Simulation summary

Compound; Symmetry; Case; Method; Volume [Å3/atom]; expt.
PbZnSSe; P4/mmm; -; PET-OMat-S (machine-learned potential); 24.1; -
In3PAs2; #156; under biaxial strain of +1.5% in the (0001) plane; SevenNet-l3i5 (machine-learned potential); 29.2; -
wurtzite InSb; P63mc; +1.2% biaxial strain in the (11-20) plane; PBE; 36.7; unstrained InSb (F-43m): volume 33.85 Å³/atom (diffraction)
SnSi6Ge7; #160; +2% [0001] uniaxial strain; TPSS; 23.1; -
Cu5AuSn2; Amm2; -; r²SCAN; 15.1; -
Hg3Zn2Se2Te3; R3m; +2.4% uniaxial strain along [11-20]; PBE; 31.6; -
Cr4CN3; Cmmm; -; PBEsol; 8.3; -
ordered Hf0.75Ti0.25N; #65; -; MACE-MPA-0 (machine-learned potential); 11.2; -
Gd2Zn2P3; #12; -; PBE+U; 19.9; -
ordered W0.25Mo0.75N; #10; -; PBE; 10.1; -
InTe; P-6m2; -; PBE+D3(BJ); 35.2; InTe (Fm-3m): volume 29.22 Å³/atom (diffraction)
Ga2AlN2Sb; #44; -; PBE; 18.3; -
HfTi2V3N6; #12; +2% [001] uniaxial strain; r²SCAN; 9.6; -
SnGeSi8; R3m; -0.75% biaxial strain in the (0001) plane; PBE; 21.8; -
CuCdZn2O4; #6; -; optB88-vdW; 12.8; -
Li6CdGa5; #156; -; PBEsol; 15.3; -
GdCo4B4; #137; -1.2% [110] uniaxial strain; MACE-MPA-0 (machine-learned potential); 9.7; -
Ni6MnO8; #166; under biaxial strain of +1% in the (0001) plane; PBE; 9.8; unstrained Ni6MnO8 (Fm-3m): volume 9.60 Å³/atom (diffraction)
Pd3Au3Sn2; Pmm2; -; SevenNet-l3i5 (machine-learned potential); 18.0; -
rhombohedral CsGeBr3; -; under biaxial strain of +2% in the (0001) plane; PBE; 39.5; -
Pd2NiCd; #25; ferromagnetic (001) planes stacked antiferromagnetically; LDA; 14.1; -
Hg2Mg4Se5Te; P3m1; -; PBEsol; 28.1; -
Co2PtAl; #47; -; PBEsol; 12.2; -
InBAs2; #160; -; AM05; 20.5; -